C12H12O3 (P-1, triclinic) by r²SCAN+rVV10 => C 2p orbital occupancy per atom 2.8, VBM-referenced center of mass of the occupied C 2p partial DOS -5.07 eV, H 1s orbital occupancy per atom 0.7, VBM-referenced center of mass of the occupied H 1s partial DOS -5.58 eV, O 2p orbital occupancy per atom 4.6, VBM-referenced center of mass of the occupied O 2p partial DOS -4.19 eV
YTaSi (P4/nmm, tetragonal) by r²SCAN => magnetic moment at the Y site 0.22 Bohr magnetons, magnetic moment at the Ta site 0.03 Bohr magnetons
CaPd3B (P21/m, monoclinic) by r²SCAN => ε′(633 nm) 2.6, imaginary permittivity ε″ at 633 nm 16
AgTaF6 (P-31c) by r²SCAN => hole effective mass in the ab plane 13 m0, m_h* along c 6.5 m0
Y8C3S (R-3m, rhombohedral) by r²SCAN+rVV10 => net spin moment 0.18 μ_B/atom
Y2IrPtIn4 (Amm2, orthorhombic) by r²SCAN => volume-specific absorption cross-section σ_abs/V of a small sphere in H₂O (400–700 nm) 16 μm²/μm³, volume-specific absorption cross-section σ_abs/V of a small sphere in H₂O (700–1350 nm) 5.7 μm²/μm³
TiGeTe4 (Cmc21, orthorhombic) by r²SCAN+rVV10 => mean atoms-in-molecules (AIM) charge on Ti 1.46 e, mean atoms-in-molecules (AIM) charge on Ge 0.22 e, mean atoms-in-molecules (AIM) charge on Te -0.42 e
AcHfIrO6 (P312, trigonal) by r²SCAN => hole effective mass in the ab plane 10 m0, m_h* along c 17 m0
Ni12ZnSi3 (P4/mmm, tetragonal) by r²SCAN => net spin moment 0.15 μ_B/atom
CdCl2-type nickel(II) chloride by HSE06 => max abs(m) in Ni atomic spheres 1.68 Bohr magnetons, max abs(m) in Cl atomic spheres 0.14 Bohr magnetons [observed: ordered moment 2.11 μB (for Ni)]
rutile FeF2 (P42/mnm) by r²SCAN+U => modulus of elasticity in shear 34.2 GPa, modulus of elasticity 92.9 GPa, lateral contraction ratio ν 0.36, mass density 4.24 g/cm^3, bulk modulus (K) 107 GPa, universal anisotropy index A^U 2.0 [observed: density 4.28 g/cm³ (rutile), bulk modulus 100 GPa (rutile, single crystal, 298 K, isothermal, high-pressure X-ray diffraction)]
MgHfMoO6 (P42nm, tetragonal) by r²SCAN => electron mass m* in the basal (ab) plane 3.6 m0, conduction-band effective mass along c 1.7 m0
KMoCl6 (C2/c) by r²SCAN+U+rVV10 => shortest Mo–Cl distance 2.31 Å, shortest K–Cl distance 3.18 Å
DyCoSi (Pnma, orthorhombic) by r²SCAN => elastic modulus c11 213 GPa, elastic modulus c12 46.2 GPa, elastic modulus c13 84.9 GPa, elastic modulus c22 203 GPa, elastic modulus c23 64.0 GPa, elastic modulus c33 102 GPa
MgZr5Ir6 (Immm, orthorhombic) by r²SCAN => mean atoms-in-molecules (AIM) charge on Mg 1.61 e, mean atoms-in-molecules (AIM) charge on Zr 1.72 e, mean atoms-in-molecules (AIM) charge on Ir -1.70 e
Y8C4O3 (C2/m, monoclinic) by r²SCAN => Im ε_inter at ħω = 0.5 eV 21, Im ε_inter at ħω = 0.75 eV 21, Im ε_inter at ħω = 1 eV 14, Im ε_inter at ħω = 1.25 eV 12, Im ε_inter at ħω = 1.5 eV 10, Im ε_inter at ħω = 2 eV 8.4